At the DFT (LDA) level, NaSr2AcTe4 [P2/m, #10] shows a cell volume per atom of 34.8 Å³/atom.
At the DFT-PBEsol level, MgYIn2O [P4/mmm] shows a cell volume per atom of 21.5 Å³/atom.
According to rVV10, PdAlF6 [C2/m, #12] has a cell volume per atom of 12.3 Å³/atom.
At the r2SCAN+SOC level, Ti6AgSn2 [P-62m] shows a cell volume per atom of 18.4 Å³/atom.
According to SevenNet-0 (machine-learned potential), LaInO [P4/nmm, #129] has a cell volume per atom of 24.0 Å³/atom.
Measurements on KBiSe2 (R-3m) at ambient pressure find a volume of 30.22 Å³/atom (298 K, diffraction). According to MACE-MPA-0+D3(BJ) (machine-learned potential), KBiSe2 [R3m] (at 6 GPa) has a cell volume per atom of 26.8 Å³/atom.
According to GFN1-xTB (tight binding), InAl2BP4 [R3m] has a cell volume per atom of 20.3 Å³/atom.
At the DFT-PBEsol level, Ta2Ag [I4/mmm, #139] shows a cell volume per atom of 17.3 Å³/atom.
According to MS1, LaAlSn [P-6m2] has a cell volume per atom of 26.3 Å³/atom.
At the r2SCAN+D3(BJ) level, ordered LiCl0.5Br0.5 [P-4m2, #115] (at 1 GPa) shows a cell volume per atom of 21.2 Å³/atom.
Experimentally, unstrained Sb2S3 (Pnma) has a volume of 24.22 Å³/atom (128 K, diffraction). At the r2SCAN+D4 level, stibnite Sb2S3 (+1.5% biaxial strain in the (001) plane) shows a cell volume per atom of 25.3 Å³/atom.
According to DFT (r2SCAN), RhAsTe [P213, #198] has a cell volume per atom of 19.9 Å³/atom.
According to DFT (r2SCAN), Ca2HfZrGe2O10 [P-1] (remark: doubtful: the cells may differ in a second way, such as a distortion that only some of them made, so their differences needn't come from the stated change) has a cell volume per atom of 13.2 Å³/atom.
According to DFT (r2SCAN), TaPtAl [F-43m, #216] (-1.2% uniaxial strain along [110]) has a cell volume per atom of 18.2 Å³/atom.
According to DFT (r2SCAN), Ag2HgGeSe2Te2 [Fmm2, #42] (-1.5% uniaxial strain along [100]) has a cell volume per atom of 29.3 Å³/atom.
At the r2SCAN+D3(BJ) level, AgBrCl [P21/m, #11] shows a cell volume per atom of 25.7 Å³/atom.